* HgZnTe$_{2}$(11-20) slab (R3m, rhombohedral), 8.9 Å thick film: RPBE electron affinity 3.76 eV
* HZO (HfZrO$_{4}$) (Pmmn, orthorhombic): DFT-LDA (remark: doubtful: it includes the strain energy of another functional's geometry) formation energy -3.84 eV per atom
* Ca$_{2}$Ir$_{3}$O$_{8}$ (R-3m, rhombohedral): SevenNet-0 (machine-learned potential) shear modulus (Hill average) 27.82 GPa, Young's modulus (Hill average) 76.48 GPa, elastic constant C11 189.6 GPa, elastic constant C12 123.1 GPa, elastic constant C13 67.27 GPa, elastic constant C33 102.7 GPa
* germanium (Ge), (001)-oriented surface, film thickness: 15.6 Å, termination: H: DFT (PBEsol) calculated smallest direct gap 0.699 eV
* Mg$_{4}$S$_{3}$Te (Amm2, orthorhombic): MACE-MPA-0 (machine-learned potential) shear modulus (Hill average) 14.29 GPa, Young's modulus (Hill average) 38.97 GPa, highest zone-centre vibration of the computed cell 328.0 cm⁻¹, Poisson's ratio (Hill average) 0.364, longitudinal speed of sound in a polycrystal 5.094 km/s, transverse speed of sound in a polycrystal 2.357 km/s
* LiCoF$_{4}$(010) slab (P2$_{1}$/c, monoclinic), 4.8 Å thick film: DFT (PBE) (remark: not the ground state) mean distance to the nearest neighbour 1.843 Å, distance between the film's outermost nuclei 4.368 Å, shortest distance between two atoms 1.798 Å
* Cd$_{4}$Zn$_{4}$SbSe$_{5}$Te$_{2}$ (Pmm2, orthorhombic), far configuration: DFT-LDA (remark: doubtful) net spin moment of the cell 0.001 μB
* trirutile magnesium tantalate(001) slab, 4.6 Å thick film: HSE06@PBE calculated smallest direct gap 3.660 eV; vs lab value: bulk MgTa2O6 (P42/mnm): band gap = 4.28 eV (absorption edge in optical transmission)
* YGaAlN$_{3}$ (Cc, monoclinic): DFT (PBE) static dielectric constant 13.5
* MoSTe (Cm, monoclinic), two-dimensional crystal, 1 layer thick: PBE0@PBE (remark: doubtful) ionization energy 5.42 eV
* Pb$_{2}$SnS$_{2}$Te(11-20) slab (P3m1, trigonal), 8.7 Å thick film: DFT (PBEsol) electron affinity 3.43 eV
* GaAlNP (Pmm2, orthorhombic): DFT (PBEsol) (remark: doubtful) density of states within about 0.4 eV of the Fermi level 0.059 states/eV per atom
* zinc-blende ZnS(110) slab (F-43m, cubic), 7.6 Å thick film: PBEsol+D3 (remark: doubtful: it includes the strain energy of another functional's geometry) surface energy 0.75 J/m²
* marcasite-type nickel diarsenide(001) slab, 8.8 Å thick film: DFT-LDA (remark: doubtful: it includes the strain energy of another functional's geometry) surface energy 1.39 J/m²
* hafnium titanate (HfTiO$_{4}$) (I-4m2, tetragonal), (100)-oriented surface, 7.8 Å thick film: PET-OMat-S (machine-learned potential) surface energy 0.67 J/m²
* zinc-blende ZnSe (F-43m): DFT (PBEsol) volume 22.3 Å³ per atom; vs lab value: volume = 22.55 Å³/atom (diffraction)